Computed values

Y3MoO6 [R-3] by LAK => highest spin magnetic moment among all atomic sites 2.516 μ_B
NaNiO2 [P2_1/c], [100], [010] shear strain component = +3% by DFT-r2SCAN => highest spin magnetic moment among all atomic sites 0.865 μ_B, energy difference ΔE with respect to the unstrained lattice 1.724 meV/atom, shearing stress 1.882 GPa; vs measured: unstrained NaNiO2 (monoclinic Jahn-Teller distorted layered structure, C2/m): ordered moment = 1 μB (powder, for Ni, neutron diffraction)
CaOsO4 [I4_1/a] by DFT-PBEsol => highest spin magnetic moment among all atomic sites 0.714 μ_B
YVOSe2 [C2/m] by DFT-HSE06 => highest spin magnetic moment among all atomic sites 1.921 μ_B
Ba2LuFeO6 [Fm-3m] by DFT-r2SCAN (remark: not the ground state) => highest spin magnetic moment among all atomic sites 2.490 μ_B
SrMoF6 [P312] by PBEsol+U => highest spin magnetic moment among all atomic sites 1.281 μ_B
Sr2CoZnO2Se2 [P3m1], -1.5% uniaxial deformation along [11-20] by v2-sregTM (remark: not the ground state) => highest spin magnetic moment among all atomic sites 2.439 μ_B
FrRuF6 [R-3] by DFT-PBEsol (remark: doubtful: two programs disagree under PBEsol) => highest spin magnetic moment among all atomic sites 1.724 μ_B
Co2GeS4 [I-42m], in the Mn2GeS4 lattice by DFT-r2SCAN (remark: doubtful: it relaxed to a cell whose proportions differ from the given one's by over 8%) => highest spin magnetic moment among all atomic sites 2.391 μ_B
SrFe2O6 [P-31m] by DFT-HSE06 (remark: not the ground state) => highest spin magnetic moment among all atomic sites 2.768 μ_B
NbVF6 [I4/mmm] by OFR2 => highest spin magnetic moment among all atomic sites 2.359 μ_B
MoSSe [P2_1/m], in the SnSSe lattice by PBEsol+SOC => highest spin magnetic moment among all atomic sites 0.302 μ_B, largest absolute orbital contribution to an atom's magnetic moment 0.021 μ_B
VO2 [Pnnm], in the MnO2 lattice by DFT-HSE06 => highest spin magnetic moment among all atomic sites 0.871 μ_B
PbRuTeO6 [P312], under an applied pressure of 2.5 GPa by DFT-r2SCAN => highest spin magnetic moment among all atomic sites 1.260 μ_B
CaFeOS [P21] by DFT-PBEsol (remark: doubtful: differences from other cells or methods may come from unequal k-meshes, smearings or other settings) => highest spin magnetic moment among all atomic sites 2.764 μ_B
MgMnC2O6 [R-3] by DFT-HSE06 => highest spin magnetic moment among all atomic sites 4.510 μ_B
K2MoF5 [P4/mmm] by DFT-r2SCAN (remark: not the ground state; doubtful: two programs disagree under PBEsol) => highest spin magnetic moment among all atomic sites 1.927 μ_B
Nd2AuZnSi2 [P-6m2], under an applied pressure of 4 GPa by HSE03 (remark: doubtful: the run may have ended in a false, metastable or unconverged electronic or spin state) => highest spin magnetic moment among all atomic sites 3.503 μ_B
GdGaO3 [R-3c] by TASK => highest spin magnetic moment among all atomic sites 6.756 μ_B
Tl2MnSnS4 [I-42m] by DFT (LDA) => highest spin magnetic moment among all atomic sites 4.601 μ_B
MnS2 [R-3m] by r²SCAN+rVV10 => highest spin magnetic moment among all atomic sites 3.109 μ_B; vs measured: MnS2 (Pa-3): ordered moment = 5 μB (for Mn, 4.2 K)
VSi4C5 [P3m1] by N12-SX => highest spin magnetic moment among all atomic sites 0.801 μ_B
ZnRhF6 [R-3], (0001) plane strained biaxially by +2.4%, remaining dimensions unchanged by DFT-r2SCAN => highest spin magnetic moment among all atomic sites 0.644 μ_B, energy difference ΔE with respect to the unstrained lattice 2.710 meV/atom, mean in-plane normal stress in the tension-positive convention 1.372 GPa
FeF4 [Cmmm], +1.5% [100] uniaxial strain, lateral dimensions fixed by MS0 (remark: not the ground state) => highest spin magnetic moment among all atomic sites 3.293 μ_B